Computed values

We ran r2SCAN on Rb substituting for Ba in BaPtP (P213) (1 in 8) and found that its lattice parameter a is 6.567 Å, its ⟨d⟩ from the doped site to its 20 NNs is 3.684 Å and its ΔV_atom/V_atom is -0.021 %.

When a neutral V_{Ti} center (site 1 of 2) in monoclinic TiWN₂ (Cm) (24-atom simulation cell, with respect to the elemental phases) is calculated with PBE, the formation enthalpy is 3.28 eV.

When a neutral V_{Se} center (site 2 of 4) in trigonal TiPtSe₄ (P3̄m1) (36-atom simulation cell, with respect to the elemental phases) is calculated with PBE+D3(BJ), the formation enthalpy is 1.80 eV.

We ran PET-OMAD-S (machine-learned potential) on rhombohedral Sb (R-3m) and found that its volume per atom is 29.8 Å³/atom. When it is measured, the volume is 29.96 Å³/atom (4 K, diffraction).

We ran PET-MAD-S 1.6 (machine-learned potential) on a (100) slab of tetragonal SrCa₂F₆ (I4/mmm) (slab thickness = 5.9 Å) and found that its surface formation energy is 0.74 J m-2.

When monoclinic cadmium chloride (C2/m) is calculated with rev-vdW-DF2, the theoretical largest spacing between adjacent energy levels near the Fermi level is 3.264 eV and the theoretical occupied-unoccupied gap is 3.264 eV. When CdCl2 (phase not stated) is measured, the band gap is 6.7 eV (35 K, approximate, onset of interband transition above exciton peak, reflectance).

When a Zn_{In} center (3-fold site) in rhombohedral GaInO₃ (R3) (doped with 12.5% zinc) is calculated with r2SCAN+D4, the total spin moment per cell is 1 μB and the maximum site-projected spin moment is 0.104 μB.

When monoclinic Li₂GeSe₃ (Cc) is calculated with r2SCAN, the theoretical bandgap is 1.94 eV.

We ran PBE on a (100) slab of tetragonal YIrCoSi₂ (I4̄m2) (slab thickness = 6.0 Å) and found that its theoretical bandgap is 0.00 eV.

When a (001) slab of MnP-type nickel monosilicide (slab thickness = 5.6 Å) is calculated with LDA, the N(E) within ~0.2 eV of EF is 0.611 states/eV per atom.

When the (110) surface of YIrC2 (Amm2) (8.5 Å film) is calculated with PET-MAD-S 1.6 (machine-learned potential), the surface formation energy is 1.58 J m-2.

We ran MS2 on a neutral Cuᵢ center in trigonal ordered ZnS₀.₅Se₀.₅ (P3m1) (in-plane strain: +1% biaxial, plane: (0001), cell size: 36 atoms, μi = μi(pure element)) (remark: doubtful: it includes the strain energy of another functional's geometry) and found that its formation enthalpy is 2.63 eV.

When sulvanite-type copper tantalum selenide is calculated with r2SCAN, the lattice parameter a is 5.667 Å. Measurements on Cu3TaSe4 (P-43m) find a = 5.66 Å (powder, X-ray diffraction).

We ran PET-OMat-S (machine-learned potential) on trigonal HfWC (P3m1) (remark: without LO-TO splitting) and found that its highest phonon wavenumber at q = 0 (without LO–TO splitting) is 636 1/cm.

We ran WC on Cu substituting for Co (site 2 of 2) in Co2PtPdSi2 (P-4m2) (25% Cu) and found that its N(E) within ~0.4 eV of EF is 0.369 states/eV per atom.

When a neutral V_{Al} center in monoclinic Ga₂Al₂SnO₈ (C2/m) (39-atom simulation cell, with respect to the elemental phases) is calculated with r2SCAN+D3(BJ)-ATM, the formation enthalpy is 13.24 eV.

We ran PBEsol on a (010) film of FeCoB2 (about 8 Å thick (on the ordered crystal's own axes), with Mn for the outermost Fe) and found that its vacuum work function is 4.63 eV.

We ran PBEsol on the (110) surface of WMoN (Imma) (4.5 Å film) and found that its theoretical bandgap is 0.00 eV.

When a (010) slab of monoclinic GaAlS₃ (C2/m) (slab thickness = 3.6 Å) is calculated with PBEsol, the E_vac − E_VBM is 5.66 eV.

When monoclinic Au₃CuSn₄ (P2/m) is calculated with BLYP, the N(E) within ~0.4 eV of EF is 0.348 states/eV per atom.

When a (0001) slab of trigonal Fe₂Mn (P3̄m1) (slab thickness = 11.9 Å) is calculated with PBEsol (remark: not the ground state; doubtful), the vacuum work function is 5.07 eV.

We ran PBE+D3 on Ge substituting for As in Al2AsSb (P-4m2) (1 in 8) (remark: doubtful: it includes the strain energy of another functional's geometry) and found that its substitution energy E_sub is 1.45 eV.

We ran PBE on Hg4ZnCdTe6 (C2) and found that its enthalpy of mixing ΔH_mix from the C2 end members Hg₂ZnTe₃ and Hg₂CdTe₃ is -0.238 meV atom⁻¹.

We ran PBE+D3(BJ) on monoclinic ordered As₂S₁.₅Se₁.₅ (Cm) (remark: doubtful) and found that its mh* (harmonic average over directions) is 0.677 m_0.

We ran r2SCAN on a neutral V_{N} center (next to 1 Al, 1 Ga and 2 Sc) in monoclinic Sc₂GaAl₃N₆ (Cm) (36-atom simulation cell, with respect to the elemental phases) (remark: doubtful: it includes the strain energy of another functional's geometry) and found that its formation enthalpy is 3.90 eV.

When the (0001) surface of C40 VSi2 (P6422) (10.6 Å film) is calculated with r2SCAN (remark: doubtful: it includes the strain energy of another functional's geometry), the surface formation energy is 2.11 J m-2.

We ran r2SCAN on a (010) slab of monoclinic In₂AlGaP₄ (Cm) (slab thickness = 4.0 Å) and found that its E_vac − E_CBM is 3.58 eV.

We ran PET-OMAD-S (machine-learned potential) on MoP2 (C2/m) and found that its G_VRH is 105.5 GPa, its Hill-averaged Young's modulus is 264.5 GPa, its Poisson's ratio (Hill) is 0.254, its isotropic aggregate VP is 7.239 km s⁻¹, its transverse acoustic velocity vT in polycrystalline form is 4.157 km s⁻¹ and its Debye characteristic temperature from elastic data is 566.0 K.

We ran AM05 on rhombohedral ordered Ga₁.₅Al₀.₅O₃ (R3) and found that its volume per atom is 9.5 Å³/atom.

We ran PBEsol on monoclinic Bi₇Sb (C2/m) (close dopant pair) (remark: doubtful) and found that its N(E) within ~0.4 eV of EF is 0.219 states/eV per atom.

We ran r2SCAN on hR3-calcium disilicide and found that its lattice parameter a is 3.837 Å and its unit-cell parameter c is 15.84 Å. Experimentally, it has a = 3.825, c = 15.882 Å (3-layer polytype, powder X-ray diffraction).

When monoclinic gallium metaphosphate (Cc) is calculated with PBE, the volume per atom is 12.6 Å³/atom.